Calculated properties

InGeCrF6 (space group P3) by TPSSh → magnetization M 0.3 μB per atom
strontium nickel oxide (Sr2NiO3) (space group Immm) by DFT (r2SCAN) → magnetization M 0.0 μB per atom
CuFeC5N6O (space group I4mm), (001) in-plane biaxial strain of +2.4% by r2SCAN+rVV10 → magnetization M 0.1 μB per atom
intermetallic Fe3Co2Ni (space group P2/m) by HSE03 (remark: doubtful: the cell isn't fully relaxed) → magnetization M 2.4 μB per atom
GdCuOSe (space group P4/nmm), +2.25% uniaxial strain along [100] by DFT (r2SCAN) → magnetization M 1.8 μB per atom
titanium iron oxide (TiFeO3) (space group Amm2) by PBEsol+SOC → magnetization M 0.8 μB per atom
Mg2CoZn2Cd (space group C2/m) by DFT-PBEsol → magnetization M 0.1 μB per atom
delafossite cuprous ferrite by r2SCAN+SOC → magnetization M 1.2 μB per atom; vs measured: saturation moment per atom = 1.25 μB (delafossite, rhombohedral, powder, in a saturating field, 8 K, pulsed-field magnetization)
TaCrBa2SO5 (space group I4mm) by hybrid DFT (HSE06) (remark: not the ground state) → magnetization M 0.3 μB per atom
MnFeIn2 (space group P4/mmm) by DFT (r2SCAN) → magnetization M 1.5 μB per atom
ordered Ni2Sn0.5Si0.5O4 (space group F-43m), at a pressure of 4 GPa by vdW-DF → magnetization M 0.6 μB per atom
intermetallic TaPd2Ni (space group P4/mmm) by r2SCAN+SOC → magnetization M 0.2 μB per atom
intermetallic Fe2CuAl3 (space group P4/mmm), +1.5% axial strain along [110] at fixed cross-section by WC → magnetization M 0.0 μB per atom
FeO (space group Cmcm) by DFT (LDA) → magnetization M 0.0 μB per atom
Rh (space group Im-3m) by DFT (r2SCAN) → magnetization M 0.8 μB per atom
cobalt silicide (Co3Si) (space group Pm-3m) by BLYP → magnetization M 0.3 μB per atom
iron bismuth oxide (Fe2Bi2O7) (space group C2/m) by DFT (r2SCAN) → magnetization M 0.7 μB per atom
lutetium chromium silicide (LuCr2Si2) (space group I4/mmm) by BLYP → magnetization M 0.0 μB per atom
erbium platinum phosphide (ErPtP) (space group F-43m) by DFT (r2SCAN) (remark: doubtful: the run may have ended in a false, metastable or unconverged electronic or spin state) → magnetization M 1.0 μB per atom
YSmO2Br2 (space group Imma), +1% equibiaxial strain in (001), other strain components zero by HSE06+D3(BJ) → magnetization M 0.8 μB per atom
cadmium manganese titanium oxide (CdMn2TiO6) (space group R3) by PBEsol+SOC → magnetization M 0.8 μB per atom
intermetallic VFeCoGa (space group F-43m), (001) in-plane biaxial strain of -0.8% by DFT (LDA) → magnetization M 0.2 μB per atom
Ti3Pt2Au (space group P4/mmm), on the lattice of Sc3Pt2Au by hybrid DFT (HSE06) → magnetization M 0.6 μB per atom
potassium manganese telluride (KMnTe2) (space group I-4m2) by DFT (LDA) → magnetization M 1.0 μB per atom
Ni2PdIn (space group P4/mmm) by SCAN → magnetization M 0.2 μB per atom
NiO (space group R-3m), -2.25% uniaxial strain along [11-20] by LDA+U → magnetization M 0.0 μB per atom
intermetallic Ta2VMnCo2 (space group C2/m) by optPBE-vdW → magnetization M 0.2 μB per atom
FePtNi (space group I4mm), +2.4% biaxial strain in the (110) plane, other dimensions held by MS1 → magnetization M 1.4 μB per atom
gadolinium copper oxide (GdCuO2) (space group P63/mmc), (0001) in-plane biaxial strain of -2% by DFT (r2SCAN) → magnetization M 1.8 μB per atom
CaMgVI6 (space group P312), -1% biaxial strain in the (0001) plane by r2SCAN+rVV10 → magnetization M 0.3 μB per atom
intermetallic Cr8NiPd (space group Cmmm) by DFT (LDA) → magnetization M 0.0 μB per atom
Cu3Ni (space group Fm-3m), on the lattice of Cu3Al by MS2 → magnetization M 0.0 μB per atom